- SiP2O7 [P6_3/m, no. 176]: the RPA on the volume (on r2SCAN's orbitals) volume in the random-phase approximation 11.52 Å³/atom [experiment: SiP2O7 (P21/c): volume 10.88 Å³/atom (diffraction)]
- LiH2AsO4 [Pna2_1, no. 33]: the RPA on the volume (on r2SCAN's orbitals) volume in the random-phase approximation 11.41 Å³/atom [experiment: volume 11.31 Å³/atom (diffraction)]